Calculated properties

ZrAuAl in P6_3mc, fixed ZrAuGa cell | HSE | calculated band gap 0.00 eV
In2Ga2As3Sb in R3m | PET-OMAD-S (machine-learned potential) (remark: without LO-TO splitting) | highest zone-center phonon frequency 243 cm⁻¹
HfTa2Mo3C6 in P4/mmm | HSE | formation energy -0.31 eV per atom
ScHf2N3 in Immm | PET-MAD-S 1.6 (machine-learned potential) | lowest optical phonon at the zone centre (negative if imaginary) 125.4 cm⁻¹
YScAg4 in C2/m, under biaxial strain of +1% in the (010) plane | HSE | calculated band gap 0.00 eV
Sc2PbTiO6 in R3 | vdW-DF3-opt1 | volume 12.3 Å³ per atom
PbReF6 in R-3 | HSE | volume 20.4 Å³ per atom
InAlBAs3 in Pmn2_1 | PET-OMAD-S (machine-learned potential) | lowest optical phonon at the zone centre (negative if imaginary) 47.08 cm⁻¹ | mean lattice thermal conductivity at 300 K 14.26 W/(m K) | mean lattice thermal conductivity at 300 K with a single isotope of each element 14.34 W/(m K)
Au3Cu in Pm-3m | HISS | calculated band gap 0.00 eV [experimental value: band gap = 0 eV (ordered L1_2, metallic, no gap)]
CaCuGa2Si in Imm2 | GGA-PBEsol | density of states within about 0.2 eV of the Fermi level 0.195 states/eV per atom | shear modulus (Hill average) 45.92 GPa | Young's modulus (Hill average) 115.5 GPa | Drude plasma energy (mean over directions) 4.697 eV | resistivity times mean free path, ρλ (mean over directions) 20.16 10⁻¹⁶ Ω m² | Poisson's ratio (Hill average) 0.258
TaAsSe in Pbcm | SevenNet-0 (machine-learned potential) (remark: without LO-TO splitting) | highest zone-center phonon frequency 232 cm⁻¹
La3YAl4S12 in Pm | GGA-PBEsol (remark: without LO-TO splitting) | highest zone-center phonon frequency 374 cm⁻¹
Zr4CSb2P in P-3m1 | PET-OMat-S (machine-learned potential) | volume 19.7 Å³ per atom
half-Heusler MgPtSb | LDA (remark: without LO-TO splitting) | highest zone-center phonon frequency 230 cm⁻¹
Ag3BiSe4 in P-43m | LDA | formation energy 0.06 eV per atom
thortveitite-type Cd2V2O7 | SCAN+rVV10 | volume 13.9 Å³ per atom [experimental value: Cd2V2O7 (P-1): volume = 12.79 Å³/atom (296 K, diffraction)]